Calculated properties

[vdW-DF2] TaN2F4 (space group P-1) (remark: doubtful: the cell's symmetry or starting geometry may have kept it from a lower structure): volume = 17.3 Å³ per atom
[PET-OMAD-S (machine-learned potential)] CdIn4P4Se (space group R3m): volume = 25.9 Å³ per atom
[MACE-MPA-0 (machine-learned potential)] GaSnSb (space group P-3m1), uniaxial strain ∥ [1-100]: +1.5%: volume = 32.4 Å³ per atom
[PBEsol] Zn3Si (space group Pmm2): volume = 14.7 Å³ per atom
[PBEsol] Pd2Si (palladium silicide) (space group Immm): volume = 13.8 Å³ per atom; vs observed: Pd2Si (P-62m): volume = 13.94 Å³/atom (diffraction)
[TM] Mg3Zr2Ru (space group P4/mmm): volume = 20.4 Å³ per atom
[PET-MAD-S 1.6 (machine-learned potential)] Ni2B (dinickel boride) (space group I4/mcm), +1% biaxial strain parallel to (001): volume = 8.6 Å³ per atom; vs observed: unstrained Ni2B (I4/mcm): volume = 8.82 Å³/atom (diffraction)
[TPSS] CaLaIr (space group P3m1): volume = 32.8 Å³ per atom
[PET-OMat-S (machine-learned potential)] MgCuAl (space group P-62m): volume = 16.4 Å³ per atom
[r2SCAN] Rb4SeTe (space group R-3m): volume = 47.7 Å³ per atom
[WC] SnSiO4 (space group Cmmm), +1% biaxial strain in the (010) plane: volume = 10.3 Å³ per atom
[LDA] SnGeSi4 (space group Imm2), under an applied pressure of 2 GPa: volume = 21.7 Å³ per atom
[vdW-DF-C09] zircon-type ZrSiO4, +3% biaxial strain parallel to (110): volume = 11.2 Å³ per atom; vs observed: unstrained ZrSiO4 (I41/amd): volume = 10.93 Å³/atom (diffraction)
[PET-MAD-S 1.6+D3(BJ) (machine-learned potential)] calcium carbide-III (space group C2/m): volume = 16.2 Å³ per atom; vs observed: CaC2 (P-1): volume = 16.32 Å³/atom (diffraction)
[BEEF-vdW] CaCo2Si2 (space group I4/mmm), +2.4% biaxial strain in the (001) plane: volume = 15.5 Å³ per atom
[HISS] In5N2PAs2 (space group R3m), +2.4% biaxial strain parallel to (0001): volume = 22.5 Å³ per atom
[PBEsol] HfZr4Zn (space group P4/mmm): volume = 20.7 Å³ per atom
[PET-OMat-S (machine-learned potential)] MgNa2SnSSe3 (space group Cm): volume = 29.7 Å³ per atom
[OFR2] AlB2P3 (space group P3m1): volume = 14.4 Å³ per atom
[PBEsol] Zn8Se5Te3 (space group P3m1): volume = 24.4 Å³ per atom
[r2SCAN+SOC] Pb3Si2C3 (space group Fmm2): volume = 19.7 Å³ per atom
[rigid-ion Morse (force field)] GeSiO4 (space group Cmmm), at 9 GPa: volume = 8.6 Å³ per atom
[LDA] NbRhCu4 (space group F-43m), under an applied pressure of 3 GPa: volume = 12.0 Å³ per atom
[BEEF-vdW] KRbSe (space group F-43m): volume = 43.0 Å³ per atom
[LDA] AgCuCdSnSeS3 (space group P1): volume = 22.4 Å³ per atom
[HSE06] Au2AgSn2 (space group P-3m1): volume = 22.6 Å³ per atom
[PET-MAD-S 1.6+D3(BJ) (machine-learned potential)] Rb2ZrCl2Br4 (space group C2/m): volume = 31.3 Å³ per atom
[PBEsol] LiNbO3 (lithium niobate) (space group P4mm): volume = 12.4 Å³ per atom; vs observed: LiNbO3 (R3c): volume = 10.55 Å³/atom (diffraction)
[TM] K2HfH6 (space group P-62m), +1.5% biaxial strain parallel to (0001): volume = 12.4 Å³ per atom
[PBEsol] Cs2NaTaSe4 (space group I-42m): volume = 33.9 Å³ per atom
[PET-OMat-S (machine-learned potential)] Cd2Nb2S7 (space group C2/m): volume = 27.4 Å³ per atom
[vdW-DF3-opt1] double perovskite Ba2ScSbO6: volume = 13.9 Å³ per atom